{"compound": "Ag₂CuSc", "space_group": "P4mm", "method": "r2SCAN", "E_form [eV/atom]": -0.13}
{"compound": "P₂ZnZr₆", "space_group": "P-62m", "method": "r2SCAN", "E_form [eV/atom]": -0.83}
{"compound": "LiHF2", "space_group": "R-3m", "method": "SCAN+rVV10", "E_form [eV/atom]": -2.52, "experiment": "formation enthalpy -945.3 kJ/mol (298 K)"}
{"compound": "Hg₂PbS₄Zn", "space_group": "R3m", "method": "SCAN+rVV10", "remark": "doubtful: it includes the strain energy of another functional's geometry", "E_form [eV/atom]": -0.38}
{"compound": "AgScSe₂", "space_group": "R3m", "method": "PBEsol", "E_form [eV/atom]": -1.08}
{"compound": "Mo2TiSi3", "space_group": "Amm2", "method": "r2SCAN", "E_form [eV/atom]": -0.37}
{"compound": "Pt₃Y₂Zn", "space_group": "R-3m", "method": "HSE06", "E_form [eV/atom]": -1.16}
{"compound": "CoLu₆Ni₄Rh", "space_group": "I4/mmm", "method": "r2SCAN", "E_form [eV/atom]": -0.49}
{"compound": "BeBr₂I₂Zn", "space_group": "C2", "method": "SevenNet-l3i5+D3(BJ) (machine-learned potential)", "E_form [eV/atom]": -0.96}
{"compound": "FeNi₄Pt₄", "space_group": "I4/mmm", "method": "BLYP", "remark": "doubtful: it includes the strain energy of another functional's geometry", "E_form [eV/atom]": -0.06}
{"compound": "Nb2Zr2C3", "space_group": "R3m", "method": "PBEsol", "E_form [eV/atom]": -0.69}
{"compound": "CuIrW₂", "space_group": "I4/mmm", "method": "PBEsol", "E_form [eV/atom]": 0.14}
{"compound": "Cs3KMoWO8", "space_group": "P3m1", "method": "AM05", "E_form [eV/atom]": -2.32}
{"compound": "BaZnPt2O6", "space_group": "Amm2", "method": "LDA", "remark": "doubtful: it includes the strain energy of another functional's geometry", "E_form [eV/atom]": -1.45}
{"compound": "GeSi₂W₆", "space_group": "P-62m", "method": "HSE06", "E_form [eV/atom]": 0.13}
{"compound": "ScInS2", "space_group": "R3m", "method": "r2SCAN", "E_form [eV/atom]": -1.52}
{"compound": "Al₂As₄Ga₃Sb", "space_group": "R3m", "method": "PET-OMat-S (machine-learned potential)", "E_form [eV/atom]": -0.33}
{"compound": "AgPd₃Ti₂", "space_group": "P4mm", "method": "MACE-MPA-0 (machine-learned potential)", "E_form [eV/atom]": -0.50}
{"compound": "HgMg₄Te₆Zn", "space_group": "P3m1", "method": "r2SCAN", "E_form [eV/atom]": -0.82}
{"compound": "AsRbSn", "space_group": "P3m1", "method": "r2SCAN", "E_form [eV/atom]": -0.47}
{"compound": "Ti3Rh", "space_group": "Pm-3n", "method": "PBEsol", "E_form [eV/atom]": -0.43}
{"compound": "LiSSeY", "space_group": "Cmm2", "method": "HSE06", "E_form [eV/atom]": -1.96}
{"compound": "Ag3PO4", "space_group": "P-3m1", "method": "r2SCAN", "remark": "doubtful: it includes the strain energy of another functional's geometry", "E_form [eV/atom]": -1.22, "experiment": "Ag3PO4 (P-43n): formation enthalpy -1005 kJ/mol (298 K)"}
{"compound": "Cl₆IrLiRb₂", "space_group": "I4/m", "method": "optB88-vdW", "remark": "doubtful: it includes the strain energy of another functional's geometry", "E_form [eV/atom]": -1.63}
{"compound": "Li₅Pd", "space_group": "P-62m", "method": "r2SCAN", "E_form [eV/atom]": -0.17}
{"compound": "AsLaO₄", "space_group": "I4₁/amd", "method": "vdW-DF-cx", "E_form [eV/atom]": -2.44, "experiment": "AsLaO4 (P21/c): formation enthalpy -1556.9 kJ/mol, or -2.6894 eV/atom (298 K)"}
{"compound": "As₅In₆P", "space_group": "P3m1", "method": "LDA", "remark": "doubtful: it includes the strain energy of another functional's geometry", "E_form [eV/atom]": -0.20}
{"compound": "AuLaPbSeTe₂", "space_group": "Cmcm", "method": "MACE-MPA-0 (machine-learned potential)", "E_form [eV/atom]": -0.87}
{"compound": "AuLu₃Ni₂", "space_group": "P4/mmm", "method": "MACE-MPA-0 (machine-learned potential)", "E_form [eV/atom]": -0.61}
{"compound": "BeS", "space_group": "P42/mnm", "method": "PBEsol", "E_form [eV/atom]": -1.05, "experiment": "BeS (F-43m): formation enthalpy -55.8 kcal/mol (298 K)"}
{"compound": "YZn2", "space_group": "Imma", "method": "r2SCAN", "E_form [eV/atom]": -0.46, "experiment": "formation enthalpy -143.8 kJ/mol (powder, 298 K, zinc vapour pressure by dew point)"}
{"compound": "Nb2Ru3Sn2", "space_group": "R3m", "method": "PBEsol", "E_form [eV/atom]": -0.32}